Computed values

rev-vdW-DF2 predicts that a two-dimensional structure of PtMoSeTe3 (remark: doubtful) has an electron work function of 4.3 eV. DFT-PBE gives Ni (Fm-3m) a bulk elastic modulus of 198 GPa. Experiment gives Ni (Fm-3m) a bulk modulus of 190 GPa (fcc). GFN1-xTB (tight binding) gives SnSi4C5 (R3m) an elastic tensor component C33 of 409.4 GPa and an elastic tensor component C44 of 97.79 GPa. MACE-MPA-0 (machine-learned potential) gives TiNbCo4 (F-43m) a modulus of rigidity (Hill average) of 66.99 GPa, a Young's modulus (Voigt–Reuss–Hill average) of 181.1 GPa, an elastic tensor component C11 of 278.5 GPa, an elastic tensor component C12 of 165.1 GPa, an elastic tensor component C44 of 74.89 GPa and a ν (Hill average) of 0.351. PET-MAD-S 1.6 (machine-learned potential) predicts that rocksalt ScN (Fm-3m) (+2.4% [110] uniaxial strain) has a cell volume per atom of 11 Å³ per atom. Experimentally, unstrained ScN (Fm-3m) has a volume of 11.46 Å³/atom (diffraction). DFT-PBEsol predicts that InGa2N2Sb (Imm2) (biaxial ε_∥ = -2%, (001) plane) has a maximum distance from Ga to its first-shell neighbors of 1.916 angstrom and a strain along the (001) plane normal of 1.585 %. DFT-PBEsol predicts that a sheet of HfTe2 has a N(E) within ~0.2 eV of E_F of 0.303 states/eV per atom. LAK predicts that Ga5AlP6 (P3m1) has a calculated minimum direct band gap of 2.456 eV. DFT-PBEsol gives PdCuNiSn (F-43m) (pressurized to 5 GPa) a calculated bandgap energy of 0.0 eV. DFT-PBE gives TiTa2CN2 (P-3m1) a N(E) within ~0.2 eV of E_F of 0.402 states/eV per atom. PBE+U predicts that Rb4Fe3HgF12 (R-3m) has a cell length a of 6.295 angstrom and a lattice constant c of 30.75 angstrom. GW (G0W0@PBE) gives SnGeSeTe (Pm) (pressurized to 1.5 GPa) a calculated minimum direct band gap of 0.673 eV.